Calculated properties

compound, symmetry, system, functional, remark, highest phonon wavenumber at q = 0 (without LO–TO splitting) [cm^-1], experimental value
orthorhombic Zr2N2Te, "Immm, No. 71", -, SOGGA11, without LO-TO splitting, 628, -
C4H4GaI3N2, P-1, at 2 GPa, rVV10, without LO-TO splitting, 3119, -
hexagonal MnZn2Al6, "P-62c, No. 190", -, SevenNet-l3i5 (machine-learned potential), without LO-TO splitting, 322, -
orthorhombic Mn4Co3Ni, "Amm2, No. 38", -, DFT-PBEsol, without LO-TO splitting, 347, -
V7Ir, I4/mmm, -, DFT-PBEsol, without LO-TO splitting, 318, -
hexagonal LaGa2, "P6/mmm, No. 191", -, PET-OMat-S (machine-learned potential), without LO-TO splitting, 233, -
tetragonal Pt5CdSi, "P4/mmm, No. 123", -, DFT-PBEsol, without LO-TO splitting, 374, -
tetragonal CsCuBr2, "P4/nmm, No. 129", -, DFT-r2SCAN, without LO-TO splitting, 177, -
tetragonal Y2Sb, "P4/nmm, No. 129", -, vdW-DF-cx, without LO-TO splitting, 188, -
trigonal ordered Ti1.5Zr0.5BiP, "P3m1, No. 156", -, DFT-PBEsol, without LO-TO splitting, 411, -
In2Ga2PSb3, P3m1, -, DFT-PBEsol, without LO-TO splitting, 304, -
tetragonal In8P2As4BiSb, "I-42m, No. 121", -, GFN1-xTB (tight binding), without LO-TO splitting, 319, -
monoclinic La4TaAs2Te, "P2/m, No. 10", -, DFT-PBEsol, without LO-TO splitting, 177, -
rhombohedral RuInF6, "R-3m, No. 166", -, DFT-PBEsol, not the ground state; without LO-TO splitting, 607, -
cubic Pb3GeO5, "P-43m, No. 215", -, AM05, without LO-TO splitting, 697, -
cubic NaTlMnH6, "F-43m, No. 216", -, MACE-MPA-0 (machine-learned potential), not the ground state; without LO-TO splitting, 1697, -
triclinic C12H10N2Te2, "P1, No. 1", at 4.5 GPa, rVV10, doubtful: the cell isn't fully relaxed; without LO-TO splitting, 3074, -
triclinic PbSnGePAs, "P1, No. 1", -, DFT (LDA), without LO-TO splitting, 304, -
rhombohedral Ag3Cu2NiSn2, "R3m, No. 160", -, PET-OMat-S (machine-learned potential), without LO-TO splitting, 178, -
tetragonal CuGa2PS2, "I-4m2, No. 119", -, PET-MAD-S 1.6 (machine-learned potential), without LO-TO splitting, 372, -
BaIrRh2In4, R-3m, -, DFT-PBEsol, without LO-TO splitting, 194, -
tetragonal Au2AsBi, "I-42d, No. 122", -, MACE-MPA-0 (machine-learned potential), without LO-TO splitting, 231, -
trigonal KWOsO6, "P312, No. 149", -, PET-OMat-S (machine-learned potential), without LO-TO splitting, 747, -
SiO2, Ia-3d, +0.75% biaxial strain in the (111) plane, DFT-r2SCAN, without LO-TO splitting, 1215, unstrained SiO2 (P42/mnm): highest zone-centre phonon 966.2 cm⁻¹ (Raman)